First-principles data

Within PET-OMAD-S (machine-learned potential), Ca2GeAl in Cmcm (remark: without LO-TO splitting) is found to have a highest optical phonon frequency at Γ of 329 cm^-1.
Within DFT-PBEsol, Ti2CoAl3 intermetallic in R-3m, rhombohedral (at 8 gigapascals) is found to have a V/N of 14 Å³ per atom.
Within DFT-r2SCAN, CuAu-ordered copper aluminium disulphide (remark: doubtful: two programs disagree under PBEsol) is found to have a lattice thermal conductivity κL along c at 300 K of 8.173 W/(m·K).
chalcopyrite zinc silicon nitride was studied in PBEsol+D3(BJ) (remark: doubtful: it includes the strain energy of another functional's geometry), where its formation energy equals -1.0 eV/atom.
Sn7Ge4Si in P3m1 (+2.4% biaxial strain in the (0001) plane, other dimensions held) was studied in PBEsol+D3(BJ), where its D(E) averaged from about 0.4 eV below to about 0.4 eV above EF equals 0.138 states/eV per atom.
Within LDA (VWN), K2InH5 in P4/mmm is found to have a hole conductivity effective mass (directional harmonic mean) of 0.625 m_0.
Cs2NaInBr6 (cesium sodium indium bromide) in Fm-3m, cubic was studied in DD-r2SCANH, where its computed energy gap equals 4.6 eV.
SrCaO2 in P4/mmm (1 + 1 superlattice) was studied in RS-DDH, where its computed energy gap equals 5.7 eV.
Ga2GeO5 in Cmcm, orthorhombic was studied in DFT-HSE06, where its a equals 3.640 angstrom, its cell length b equals 9.773 angstrom, its cell parameter along the c axis equals 9.600 angstrom, its crystallographic density Dx equals 5.681 g/cm^3 and its average distance from each atom to its closest neighbor equals 1.869 angstrom. When Ga2GeO5 (Pnnm) is measured, the density is 4.98 g/cm³.
Within PET-OMat-S (machine-learned potential), InAl2NAs2 in Imm2 (-0.75% biaxial strain in the (100) plane) is found to have an energy difference ΔE with respect to the unstrained lattice of 1.255 meV atom⁻¹ and a mean in-plane stress σ∥ (positive = tensile) of -1.292 GPa.
In2ZrTi in P4mm was studied in PET-OMAD-S (machine-learned potential), where its formation energy equals -0.1 eV/atom.
Within DFT-HSE06, NaCl-type lanthanum mononitride is found to have a computed energy gap of 0.8 eV.
BaAgCu intermetallic in P-6m2, hexagonal was studied in LDA (VWN), where its D(E) averaged from about 0.2 eV below to about 0.2 eV above EF equals 0.439 states/eV per atom and its Fermi-surface average of vF equals 5.355 10⁵ m/s.
Within r2SCAN+D3(BJ)-ATM, Hf2In2N in R-3m (on the lattice of Ti2In2N) is found to have a D(E) averaged from about 0.2 eV below to about 0.2 eV above EF of 0.341 states/eV per atom.
BeZnSe2 in P-4m2 was studied in DFT-r2SCAN, where its mean high-frequency relative permittivity equals 5.966, its directionally averaged long-wavelength refractive index equals 2.443 and its birefringence n∥ − n⊥ relative to the optic axis equals 0.024.
CsCdGaCl6 (cesium cadmium gallium chloride) in P312, trigonal was studied in MS-B86bl (remark: doubtful), where its hole conductivity effective mass (directional harmonic mean) equals 4.314 m_0.
HfZrTiS6 (hafnium zirconium titanium sulfide) in P312, trigonal was studied in rVV10, where its minimum optical phonon frequency ω_min at the Γ point (imaginary modes negative) equals 54.22 cm^-1.
Within N12-SX, CaMg2Se3 (calcium magnesium selenide) in Immm, orthorhombic (keeping the CaMg2S3 lattice) is found to have a computed minimum vertical band gap of 3.740 eV.
wurtzite CdO in P63mc was studied in DFT-PBEsol, where its V/N equals 16 Å³ per atom. In experiments on CdO (Fm-3m), the volume is 12.95 Å³/atom (diffraction).
Within r2SCAN+rVV10, ZrNi2Ag3 intermetallic in P6/mmm, hexagonal (keeping the ZrNi2Zn3 lattice) is found to have a D(E) averaged from about 0.2 eV below to about 0.2 eV above EF of 0.519 states/eV per atom and a maximum atom-resolved spin moment of 0.000 Bohr magnetons.
Within DFT-PBEsol, LiMgBN2 in I-4m2 is found to have a mean high-frequency relative permittivity of 3.180, a directionally averaged long-wavelength refractive index of 1.783 and a birefringence n∥ − n⊥ relative to the optic axis of 0.253.
Within HSE06+D3(BJ), AsPS3 in Pc, monoclinic is found to have a computed energy gap of 3.0 eV.
ordered Sn0.25Ge1.75Pb in P3m1, trigonal was studied in PET-MAD-S 1.6 (machine-learned potential), where its formation energy equals 0.2 eV/atom.
TiVPd2Si4 (titanium vanadium palladium silicide) in P4/mmm, tetragonal was studied in DFT-HSE06, where its V/N equals 14 Å³ per atom.